[rVV10] In₂Sb₂S₃Se₃ (space group R3m, #160), -1% biaxial strain in the (0001) plane: V/N = 25.6 Å3/atom
[HSE06+BSE] SrN₃F (space group P2₁/m, #11): binding energy of the lowest zero-momentum exciton = 3.158 eV, lowest bright exciton energy = 5.060 eV, n(589 nm) with excitonic effects = 1.785
[rev-vdW-DF2] CuNbO3 (space group C2/m), +0.8% biaxial strain in the (001) plane: calculated min. direct gap = 1.053 eV; vs measured: unstrained CuNbO3 (C2/m): smallest direct gap = 2.09 eV (powder, diffuse reflectance)
[r²SCAN] Lu₂AlGaN₄ (space group C2/m, #12): formation energy per atom = -1.29 eV/atom